Calculated properties

Within PET-MAD-S 1.6 (machine-learned potential), AlNbTiC (No. 164) (biaxially strained by -1.5% in the (0001) plane) is found to have an energy relative to the unstrained cell of 6.709 meV/atom and a mean in-plane stress, positive in tension of -5.195 GPa.
Within DFT-LDA, TiReS4 (P-6m2) is found to have a density of states within about 0.2 eV of the Fermi level of 0.739 states/eV per atom and a largest spin moment on one atom of 0.000 μB.
Within SevenNet-l3i5 (machine-learned potential), Cu (I4/mmm) (at 9 GPa) is found to have a volume of 11.3 Å³/atom. As measured, Cu (Fm-3m) at ambient pressure has a volume of 11.60 Å³/atom (diffraction).
Within GGA-PBEsol, Ti2SiGe3 (No. 5) (uniaxially strained by -0.5% along [001]) is found to have a density of states within about 0.2 eV of the Fermi level of 0.363 states/eV per atom.
BiSrSbO6 (No. 149) was studied in PBE+D3, where its volume equals 16.1 Å³/atom.
Within GGA-PBEsol, GaInN2 (R-3m) (on the lattice of GaScN2) is found to have a mean distance to the nearest neighbour of 2.145 Å and a mean distance from the In site to its 6 nearest neighbours of 2.246 Å.
SnZnPSb (No. 25) was studied in GGA-PBE, where its volume equals 27.6 Å³/atom.
TaSi (No. 194) was studied in MACE-MPA-0 (machine-learned potential) (remark: without LO-TO splitting), where its highest zone-center phonon equals 437 cm-1.
H2MnO2 (No. 12) (uniaxially strained by -1% along [100]) was studied in rev-vdW-DF2, where its lattice constant a equals 5.665 Å, its lattice constant b equals 3.329 Å, its lattice constant c equals 4.638 Å, its density equals 3.378 g/cm³, its mean distance to the nearest neighbour equals 1.221 Å and its shortest distance from H to its first shell of neighbours equals 0.980 Å. Experimentally, unstrained H2MnO2 (trigonal, P-3m1) has a density of 3258 kg/m³, or 3.258 g/cm³ (286 K).
Within GFN1-xTB (tight binding), WTiS3Se (No. 156) (biaxially strained by -0.75% in the (0001) plane) is found to have a volume of 17.1 Å³/atom.
In8P5As3 (Pm) was studied in PBE+D3(BJ) (remark: doubtful: the gap is so narrow that the bands may be inverted), where its hole mass (harmonic mean over directions) equals 0.063 m_e.
TiZrEu2O6 (No. 123) was studied in GGA-PBEsol, where its lattice constant a equals 4.020 Å, its lattice constant c equals 7.983 Å, its density equals 6.937 g/cm³ and its mean distance to the nearest neighbour equals 2.123 Å.
cubic TiBaO3 (biaxially strained by -1.2% in the (001) plane) was studied in GGA-PBEsol (remark: doubtful), where its hole mass (harmonic mean over directions) equals 1.152 m_e.
perovskite MnRbF3 (No. 221) (biaxially strained by +1% in the (001) plane) was studied in GGA-PBEsol, where its largest spin moment on one atom equals 4.089 μB, its energy relative to the unstrained cell equals 1.009 meV/atom and its mean in-plane stress, positive in tension equals 1.156 GPa.
Within GFN1-xTB (tight binding), 6H-SiC (No. 186) is found to have a volume of 11.3 Å³/atom. As measured, SiC (P63mc) has a volume of 10.36 Å³/atom (6-layer polytype, diffraction).
alpha-quartz SiO2 was studied in r²SCAN (remark: doubtful: it includes the strain energy of another functional's geometry), where its energy relative to the Cmcm structure equals -25.61 meV/atom.
Within PW91, Ta2O5 (No. 65) (uniaxially strained by +3% along [100]) is found to have a calculated smallest direct gap of 2.747 eV. In the lab, unstrained Ta2O5 (Amm2) shows a band gap of 4.0 eV (powder, diffuse reflectance).
Within GGA-PBEsol, TiSi3O8 (No. 164) (P3m1 ordering, 20% unlike pairs) is found to have an energy relative to the P3m1 order with 50% unlike pairs of 14.99 meV/atom.
Ge3Sb5 (No. 99) was studied in GGA-PBE, where its formation energy equals 0.15 eV/atom.
Within HSE, Zn2STe (No. 156) is found to have a calculated smallest direct gap of 1.166 eV.
Within GGA-PBEsol, In2Ga (Fmmm) (Fmm2 order) is found to have a volume of 22.9 Å³/atom.
Fe3Li2TeO8 (No. 186) (under 1.5 GPa pressure) was studied in SevenNet-0 (machine-learned potential), where its volume equals 10.9 Å³/atom.
NaKH2O2 (No. 6) was studied in SevenNet-l3i5+D3(BJ) (machine-learned potential) (remark: without LO-TO splitting), where its highest zone-center phonon equals 3721 cm-1.
Ge3Si11 (No. 44) (uniaxially strained by +1.5% along [100]) was studied in GGA-PBE, where its electron effective mass equals 0.30 m_e.
Ni2Co3Fe3 (No. 47) was studied in EAM (force field), where its bulk modulus equals 151 GPa.
Ti2NbHfO8 (No. 47) (biaxially strained by +2% in the (100) plane) was studied in MACE-MPA-0 (machine-learned potential), where its energy relative to the unstrained cell equals 7.610 meV/atom and its mean in-plane stress, positive in tension equals 5.163 GPa.
Pb2SSe (No. 12) was studied in GGA-PBEsol, where its lowest optical phonon at the zone centre (negative if imaginary) equals 38.05 cm⁻¹.
Within PBEsol+U, LuYAl2O6 (I-42m) is found to have an electron effective mass of 0.68 m_e.
Pd2GeSi (No. 31) was studied in DFT-LDA, where its volume equals 14.9 Å³/atom.
ZnMgSe2 (No. 156) was studied in DFT-LDA, where its hole mass (harmonic mean over directions) equals 0.317 m_e.
AlGaAs2 (No. 31) was studied in GFN1-xTB (tight binding), where its volume equals 22.8 Å³/atom.
ZrPtSi2 (Pmma) was studied in DFT-LDA, where its volume equals 15.9 Å³/atom.